DFT results

Q: What does GFN1-xTB (tight binding) give for 3R-tungsten(IV) sulfide (ε_[11̄00] = +1.2%, uniaxial) (remark: doubtful: it relaxed to a cell whose proportions differ from the given one's by over 8%)?
A: The volume is 17.1 Å³/atom.
In the lab, unstrained WS2 (R3m) shows a volume of 17.74 Å³/atom (diffraction).

Task: estimate the PBEsol result for Ga3Al2N4P (Cm).
Answer: volume 12.4 Å³/atom

Q: What does r2SCAN give for SrBaK₂I₆ (R3) (ε_biax = -1% in the (0001) plane)?
A: The strain normal to the (0001) plane is 1.395 %.

Q: What does PBEsol give for Ca2Al4SeS7 (Pm)?
A: The volume is 21.6 Å³/atom.

Q: What does r2SCAN+SOC give for ZnAu₂Sc₂In₃ (P4̄m2)?
A: The density of states within about 0.2 eV of the Fermi level is 0.395 states/eV per atom.

Task: estimate the r2SCAN result for RhPdSc₂ (P4/mmm).
Answer: density of states within about 0.2 eV of the Fermi level 0.504 states/eV per atom, mean Fermi velocity 5.724 10⁵ m/s, Drude plasma energy (mean over directions) 5.478 eV, Drude plasma energy (in the basal plane) 4.738 eV, Drude plasma energy (along c) 6.717 eV and resistivity times mean free path, ρλ (mean over directions) 11.07 10⁻¹⁶ Ω m²

Task: estimate the HSEsol result for PtSrBaBr (P2₁/m).
Answer: elastic Debye temperature 154.7 K

Q: What does PBEsol give for Nb₂TaAs₅ (Cmc2₁)?
A: The formation energy is -0.22 eV/atom.

Q: What does r2SCAN+D3(BJ) give for AuS₂Br (C222₁)?
A: The calculated band gap is 1.10 eV.

Q: What does PBEsol give for hexagonal cadmium(II) selenide?
A: The bulk modulus is 52 GPa.
Measurements on CdSe (P63mc) find a bulk modulus of 53 GPa (wurtzite).

Q: What does PBEsol give for Sr2NiAl (R3m)?
A: The elastic Debye temperature is 136.2 K.

Q: What does WC give for HfAuAl (P63/mmc)?
A: The density of states within about 0.2 eV of the Fermi level is 0.735 states/eV per atom.

Q: What does PBEsol give for CaGeIn4O8 (R3m)?
A: The static dielectric constant is 14.9.

Q: What does PBEsol+D3(BJ) give for TlKSi (P6̄m2)?
A: The formation energy is 0.09 eV/atom.

Task: estimate the PET-OMat-S (machine-learned potential) result for Al₄Fe₅Si (P4/mmm) (ε_biax = +1.5% in the (110) plane).
Answer: lowest optical phonon at the zone centre (negative if imaginary) 95.11 cm⁻¹

Q: What does PBEsol give for NaAuSrSe2 (P2/c)?
A: The transverse speed of sound in a polycrystal is 1.551 km/s and the elastic Debye temperature is 173.0 K.